Simulation summary

When neutral V_Se (next to 1 Cd and 3 Mg) in Mg2Cd5Se2Te5 [#8] (42-atom cell, from the pure elements) is calculated with SCAN+rVV10 (remark: doubtful: it includes the strain energy of another functional's geometry), the E_f is 3.79 eV.
When Au_Pt (site 3 of 4) in Pt9InSn2 [#123] (1 in 36) is calculated with PBEsol, the DOS within ~0.4 eV of E_F is 0.417 states/eV per atom.
We ran r2SCAN+SOC on Mo5Ag(100) surface [#12] (7.7 Å film) and found that its surface energy is 2.66 J/m².
We ran BEEF-vdW on Mg2Y3Ag(110) surface [#123] (10.4 Å film) and found that its DOS within ~0.2 eV of E_F is 1.246 states/eV per atom.
When SRO [#194] is calculated with SevenNet-l3i5 (machine-learned potential), the volume is 13.1 Å³ per atom. Measurements on SrRuO3 (Pnma) find a volume of 12.08 Å³/atom (diffraction).
When Ag_Ni (site 2 of 4) in MnPt2Ni5 [#47] (1 in 20) is calculated with PBEsol, the DOS within ~0.4 eV of E_F is 1.373 states/eV per atom, the spin polarisation near the Fermi level is -16.30 %, the total magnetic moment per cell is 25.29 μ_B and the maximum local spin moment is 3.179 μ_B.
We ran r2SCAN on Au_Mg in wolframite-type magnesium tungstate (1 in 4) and found that its total magnetic moment per cell is 1 μ_B and its maximum local spin moment is 0.514 μ_B.
We ran TASK on neutral In_P (site 5 of 6) in InGaAl4P6 [#156] (36-atom cell) and found that its maximum local spin moment is 0.415 μ_B.
When Sc substituting for Sr in SrLaCu2As2 [P-3m1] (1 in 4) is calculated with HISS, the DOS within ~0.4 eV of E_F is 0.353 states/eV per atom.
When neutral V_Mg (site 1 of 3) in Mg5Ni3O8 [#166] (32-atom cell, from the pure elements) is calculated with r2SCAN (remark: doubtful: two programs disagree under PBEsol), the E_f is 7.25 eV.
When Br_S (site 2 of 2) in YAgS2 [#19] (1 in 16) is calculated with r2SCAN, the substitution energy is 1.16 eV.
We ran PBEsol on Ag substituting for Pd in ZrPd2O6 [P-31m] (1 in 6) (remark: doubtful) and found that its total magnetic moment per cell is 0.462 μ_B and its maximum local spin moment is 0.159 μ_B.
When L10 NiFe(110) surface [#123] (5.2 Å film) is calculated with r2SCAN+rVV10, the DOS within ~0.2 eV of E_F is 0.877 states/eV per atom, the spin polarisation near the Fermi level is -59.51 % and the maximum local spin moment is 3.162 μ_B.
When Mg2ZrRh(110) surface [#99] (9.2 Å film) is calculated with r2SCAN, the surface energy is 1.25 J/m².
We ran r2SCAN+D3(BJ) on a two-dimensional (2D) nanosheet of HfSn2PtSe8 [#8] (1 layer) and found that its electron affinity χ is 4.89 eV.
When ordered In0.25Ga0.75S [#160] is calculated with rVV10, the calculated maximum bandgap in the neighbourhood of the Fermi energy is 0.700 eV and the calculated ε(lowest unoccupied) − ε(highest occupied) is 0.700 eV.
We ran r2SCAN on Pt2Ni5 [#139] (remark: doubtful: it includes the strain energy of another functional's geometry) and found that its formation energy per atom is 0.00 eV/atom.
We ran HSE06 on Zn3SeTe2(010) surface [#9] (12.6 Å film) and found that its E_vac − E_VBM is 5.81 eV.
We ran PBEsol+DMFT on ScZrRuIr [#216] and found that its largest persistent d-electron local moment in the paramagnet is 0.059 μ_B, its instantaneous d-shell moment (maximum over sites) is 1.452 μ_B and its quasiparticle mass renormalization is 1.067.
We ran r2SCAN+SOC on Ge_Au in B11 TiAu (1 in 16) (remark: doubtful: it includes the strain energy of another functional's geometry) and found that its substitution energy is 0.54 eV.
When Ga_W in omega-tungsten diboride (1 in 16) is calculated with optB86b-vdW (remark: doubtful: it includes the strain energy of another functional's geometry), the substitution energy is 3.03 eV.
We ran LDA on ZrCoNi6 [#123] and found that its net spin moment is 0.40 μB per atom.
We ran PBEsol on neutral V_Ga in cesium tetrabromogallate [#62] (24-atom cell, from the pure elements) and found that its E_f is 4.79 eV.
We ran PBEsol+D3(BJ) on a sheet of SbP [R3m] (5 layers) and found that its cleavage energy is 1.46 J/m².